C$_{32}$H$_{16}$B$_2$Co$_2$O$_8$ (P$\bar{1}$, no. 2) (uniaxial ε_[100] = +3.6%, ε$_⊥$ = 0) was studied in rVV10, where its mean distance to the nearest neighbour equals 1.199 Å and its shortest distance from C to its first shell of neighbours equals 1.088 Å.
Within r²SCAN, Cs$_3$InF$_6$ (I4/mmm, no. 139) is found to have a median energy of the optical transitions of 13.94 eV.
Ti$_5$Fe$_4$Ir (P4/mmm, no. 123) was studied in GGA-PBEsol (remark: without LO-TO splitting), where its top optical phonon equals 370 cm⁻¹.
BaCaRuBO6 (F-43m) was studied in SevenNet-l3i5 (machine-learned potential) (remark: not the ground state), where its volume equals 11 Å³ per atom.
Within r²SCAN, NiTiO3 (Pnma) is found to have a hole mass (harmonic mean over directions) of 1.843 m_e and a largest spin moment on one atom of 1.654 μB. In the lab, NiTiO3 (trigonal, R-3) shows an ordered moment of 2.2 μB (for Ni, 4.2 K).
Within rev-vdW-DF2, thorium nitride iodide (P4/nmm, no. 129) is found to have a density of 7.967 g/cm³, a mean distance to the nearest neighbour of 2.735 Å, a lattice constant a of 4.108 Å, a lattice constant c of 9.212 Å and a mean distance from the Th site to its 4 nearest neighbours of 2.350 Å. In experiments on it, a = 4.107, c = 9.242 Å (PbFCl type).
hafnium(IV) oxide (Pa$\bar{3}$, no. 205) was studied in GW (G₀W₀@PBEsol), where its onset of strong absorption (10 per μm) equals 6.451 eV, its reflectance at 589 nm equals 12.86 %, its refractive index at 589 nm equals 2.118, its extinction coefficient at 589 nm equals 0.000, its refractive index at 193 nm equals 3.165 and its extinction coefficient at 193 nm equals 0.105. Experiment gives HfO2 (phase not stated) a refractive index of 1.95 (infrared).
Within DD-RSH-CAM, C16H22Br6F2N2Sn (P-1) is found to have a calculated band gap of 4.1 eV. In experiments on C16H22Br6F2N2Sn (P-1), the optical gap is 2.58 eV.